DFT results

Within TM, Ta3V3N10 (Amm2) (under biaxial strain of -0.5% in the (001) plane) (remark: doubtful) is found to have a conduction-band effective mass of 0.58 m₀.
SrAu2Al2 (P4/nmm) was studied in DFT-PBEsol, where its volume equals 20.8 A^3/atom.
Within DFT-PBEsol, Cu6Fe2ZrS8 (P-4m2) (remark: not the ground state) is found to have a total magnetic moment per atom of 0.29 μB per atom.
Within PET-OMat-S (machine-learned potential), Mn2Fe2PtNi3 (I4mm) is found to have a volume of 12.4 A^3/atom.
Within DFT-r2SCAN, K2NaLaF6 (P4/mbm) is found to have a formation enthalpy of -3.50 eV per atom.
Within SCAN, H-type La2Si2O7 ([010] axis strained uniaxially by +0.8%) is found to have a calculated Eg (direct) of 5.493 eV.
Within DFT-r2SCAN, CuAlBr4 (I-4) is found to have a volume of 29.5 A^3/atom. In the lab, CuAlBr4 (P-42c) shows a volume of 29.04 Å³/atom (293 K, diffraction).
In5GaAlN7 (R3m) was studied in GFN1-xTB (tight binding), where its volume equals 13.3 A^3/atom.
MnAgIn2Te4 (I-42m) (under biaxial strain of +3% in the (001) plane) was studied in PET-OMat-S (machine-learned potential), where its volume equals 35.7 A^3/atom.
Pb4Zn3S7 (R3m) was studied in PET-OMat-S (machine-learned potential) (remark: doubtful: it relaxed to a cell whose proportions differ from the given one's by over 8%; without LO-TO splitting), where its highest phonon wavenumber at q = 0 (without LO–TO splitting) equals 272 cm^-1.
Within SevenNet-l3i5 (machine-learned potential), ordered Cd0.25Zn0.75O (R-3m) is found to have a formation enthalpy of -1.20 eV per atom.
Within DFT-PBEsol, Mg2InSbN4 (Pmn21) is found to have a conduction-band effective mass of 0.14 m₀.
RbK4LiAs2 (R-3m) was studied in MACE-MPA-0 (machine-learned potential) (remark: without LO-TO splitting), where its highest phonon wavenumber at q = 0 (without LO–TO splitting) equals 477 cm^-1.
Within DFT-HSE06, Ag2GeS3 (Cmc21) (+0.8% biaxial strain in the (100) plane) is found to have a calculated energy gap of 1.70 eV. When unstrained Ag2GeS3 (Cmc21) is measured, the band gap is 1.98 eV (optical absorption edge).
MgZn4Se2Te3 (R3m) ([11-20] axis strained uniaxially by -1%) was studied in MACE-MPA-0 (machine-learned potential), where its strain energy equals 0.472 meV per atom and its longitudinal stress in uniaxial tension (+) or compression (−) equals -0.536 GPa.
BaSiSe3 (C2/m) was studied in PBEsol+D3(BJ) (remark: doubtful), where its orientationally averaged effective hole mass (harmonic average) equals 1.050 m₀.
Ga4Al3P2As5 (R3m) was studied in DFT-PBEsol, where its volume equals 22.1 A^3/atom.
Al2InGaSe2S2 (P1) was studied in HSE06+D3, where its calculated energy gap equals 2.33 eV.
Within DFT-HSE06, HfMoNb (P3m1) is found to have a near-Fermi-level density of states (DOS, window half-width ≈ 0.2 eV) of 0.652 states/eV per atom and an average band velocity magnitude at EF of 5.252 10⁵ m/s.
Ag2GeTe3 (Cmc21) was studied in DFT-PBEsol, where its a equals 13.18 angstrom, its lattice constant b equals 7.616 angstrom, its lattice constant c equals 7.243 angstrom, its crystallographic density Dx equals 6.133 g/cc and its average nearest-neighbor distance ⟨dNN⟩ equals 2.642 angstrom.
Within r2SCAN-L, A15 Cr3Rh (under biaxial strain of -0.5% in the (001) plane) is found to have a calculated energy gap of 0.00 eV. In experiments on unstrained Cr3Rh (A15, Pm-3n), the band gap is 0 eV (a metal, no gap).
CaRuCuSi2 (I-4m2) (under biaxial strain of -1.5% in the (001) plane) was studied in OFR2 (remark: doubtful), where its strain energy equals 3.948 meV per atom.
Within HSEsol, GeSe3 (P21/m) is found to have a calculated energy gap of 0.18 eV. In the lab, GeSe3 (amorphous) shows an optical gap of 2.04 eV (film, evaporated, as-deposited, Tauc plot).
Within DFT-r2SCAN, CrCo2PdN (P4/mmm) ([001] axis strained uniaxially by +1.6%) is found to have an optical reflectivity at a wavelength of 589 nm of 52.49 %, a RI at 589 nm of 2.899, an extinction coefficient at 589 nm of 3.034, a RI at 193 nm of 1.454 and an extinction coefficient at 193 nm of 1.784.
Mn4Se2STe (I-42m) (on the lattice of Zn4Se2STe) was studied in DFT-r2SCAN, where its average nearest-neighbor distance ⟨dNN⟩ equals 2.411 angstrom and its average distance from the Mn site to its 4 nearest neighbors equals 2.476 angstrom.
Within r2SCAN+D3(BJ)-ATM, ScPtCuGa (F-43m) is found to have a volume of 15.2 A^3/atom.
Within DFT (LDA), CO2 (Pa-3) (P = 2 GPa) (remark: without LO-TO splitting) is found to have a highest phonon wavenumber at q = 0 (without LO–TO splitting) of 2425 cm^-1. Measurements on CO2 (alpha-CO2 (cubic), Pa-3) find a highest zone-centre phonon of 2344 cm⁻¹ (film, 65 K, infrared transmission spectroscopy).
IrMn7 (Fm-3m) was studied in optB88-vdW, where its formation enthalpy equals -0.01 eV per atom.
RhPd8 (I4/mmm) ((001) biaxial strain, ε∥ = +2.25%, ε⊥ = 0) was studied in GFN1-xTB (tight binding), where its strain energy equals 15.45 meV per atom and its average in-plane stress (σxx + σyy)/2 (tensile > 0) equals 6.051 GPa.
Within OFR2, RbCrSe2 (R-3m) (with the lattice vectors of CsCrSe2) is found to have a largest atomic spin magnetic moment of 3.095 Bohr magnetons.
Al5NPAs3 (R3m) (P = 3 GPa) was studied in DFT-HSE06, where its volume equals 19.1 A^3/atom.
Within DD-RSH-CAM, BaSrMgS2I2 (Cmmm) is found to have a calculated energy gap of 3.84 eV.